Computed values

compound & space group & case & method & remark & result & experiment \\
\hline
L10 GaTi & - & -2.4% uniaxial strain along [001] & GGA-PBE & - & lowest optical phonon frequency at Γ (imaginary shown as negative) 198.3 1/cm & - \\
CoNiAl2 & P4/mmm & -3.6% biaxial strain in the (110) plane & GGA-PBE & - & lattice parameter a 4.124 angstrom; lattice parameter c 2.784 angstrom; calculated density 6.047 g/cc; mean nearest-neighbour distance 2.488 angstrom; d$_{min}$(Co–first shell) 2.488 angstrom; longest Co bond length in the first coordination shell 2.488 angstrom & - \\
marcasite-type RuAs2 & Pnnm & +3% biaxial strain in the (001) plane, other dimensions held & GGA-PBE & - & theoretical bandgap energy 0.47 eV & unstrained RuAs2 (Pnnm): optical gap = 0.8 eV (300 K, direct, approximate) \\
VHfN$_2$ & Imm2, No. 44 & - & PET-OMat-S (machine-learned potential) & - & lowest optical phonon frequency at Γ (imaginary shown as negative) 228.2 1/cm & - \\
MoSnSrO$_6$ & P312, No. 149 & - & GGA-PBE & - & ΔE$_f$ -2.10 eV/atom & - \\
rock-salt ScS & Fm-3m & -1% biaxial strain in the (001) plane & GGA-PBEsol & - & volume per atom 16.8 Å3/atom & unstrained ScS (Fm-3m): volume = 17.23 Å³/atom (diffraction) \\
AuNi$_4$Er & F$\bar{4}$3m, No. 216 & - & MACE-MPA-0 (machine-learned potential) & - & volume per atom 14.0 Å3/atom & - \\
CoRuSi$_4$ & R$\bar{3}$m, No. 166 & - & MS2 & doubtful: it includes the strain energy of another functional's geometry & ΔE$_f$ -0.19 eV/atom & - \\